Simulation summary

1. Sr₂BiNbO₆ in C2/m, at the lattice parameters of Ba₂BiNbO₆: mBJ calculated E_g (direct) 2.834 eV
2. GaAl₅P₄Sb₂ in Cm: LDA reciprocal of the direction-averaged inverse hole effective mass 0.273 mₑ
3. Pt₅CoAl₄ in P4/mmm: BEEF-vdW (remark: doubtful: it relaxed to a cell whose proportions differ from the given one's by over 8%) average volume per atom 14.6 Å³/atom
4. Y₂NBi in P4/nmm, shear strain of +2.25% between the [100] and [001] directions: rMS-RPBEl electronic DOS in a window of about ±0.2 eV centered on the Fermi energy 0.085 states/eV per atom
5. Au₆In₂Bi in C2/m: LDA (remark: doubtful: it includes the strain energy of another functional's geometry) E_form -0.02 eV per atom
6. Mg₂Hf₂SbAs in Cmcm, (001)-plane biaxial strain: -0.5%: HSE06 average volume per atom 21.4 Å³/atom
7. Fe₆GaAl in P4/mmm: r2SCAN+SOC electronic DOS in a window of about ±0.2 eV centered on the Fermi energy 0.418 states/eV per atom, maximum spin magnetic moment on a single atom 2.546 μ_B, largest absolute orbital contribution to an atom's magnetic moment 0.048 μ_B
8. WMo3S2Te6 in Imm2: rev-vdW-DF2 (remark: doubtful: two programs disagree under rev-vdW-DF2) reciprocal of the direction-averaged inverse hole effective mass 1.658 mₑ
9. AuIn₄ in I4₁/a: MACE-MPA-0 (machine-learned potential) average volume per atom 25.6 Å³/atom
10. Rh4PtSi2 in R-3m: PBEsol wavenumber of the lowest-lying optical phonon at the Brillouin zone centre (negative if imaginary) 124.1 1/cm
11. Ag₅Si in Amm2: r2SCAN average volume per atom 16.9 Å³/atom
12. C₆H₃Cl₂NO₂ in P2₁/m, at 6 GPa: rVV10 average volume per atom 10.1 Å³/atom; vs lab value: C6H3Cl2NO2 (P21/m) at ambient pressure: volume 13.26 Å³/atom (293 K, diffraction)
13. K3InH2F4 in C2/m: vdW-DF-C09 calculated E_g (direct) 5.085 eV
14. MgSn₂Se₂Te in Fmm2: r2SCAN (remark: doubtful: it includes the strain energy of another functional's geometry) E_form -0.60 eV per atom
15. TaNbPdTe₆ in Cm: r2SCAN electronic DOS in a window of about ±0.2 eV centered on the Fermi energy 0.272 states/eV per atom
16. Cd₆TiO₈ in Fm3̄m, at 2 GPa: MACE-MPA-0 (machine-learned potential) average volume per atom 13.8 Å³/atom